[DFT (PBEsol)] Ba2N (space group R-3m), (10-11) surface, 6.7 Å film: surface energy = 0.3 J m⁻²
[DFT (PBEsol)] Si (space group Ia3̄), substitutional nickel atom (Ni(Si)), substituted fraction x = 1/64: energy of substitution = 0.0 eV
[r2SCAN meta-GGA] Sc2HfB6 (space group P6/mmm), neutral B interstitial, 27-atom cell, from the pure elements: ΔEf = 4.2 eV
[DFT (PBEsol)] TiPt₈ intermetallic (space group I4/mmm), platinum-site gold (Au(Pt)) (next to 11 Pt and 1 Ti), 12.5% Au substitution: density of states within about 0.4 eV of the Fermi energy = 0.804 states/eV per atom
[HSE12s] Hf₆IrSb₂ (hafnium iridium antimonide) (space group P31m): density of states within about 0.4 eV of the Fermi energy = 0.466 states/eV per atom
[PET-OMAD-S (machine-learned potential)] ZrAs (space group Fm-3m): volume per atom = 20 Å^3/atom; vs experimental value: ZrAs (P63/mmc): volume 20.16 Å³/atom (diffraction)
[MS0] RbInPo (space group Cmcm): density of states within about 0.2 eV of the Fermi energy = 0.091 states/eV per atom
[DFT-LDA] ScZrRuAg intermetallic (space group P4mm) (remark: doubtful: it includes the strain energy of another functional's geometry): E_f = -0.4 eV atom⁻¹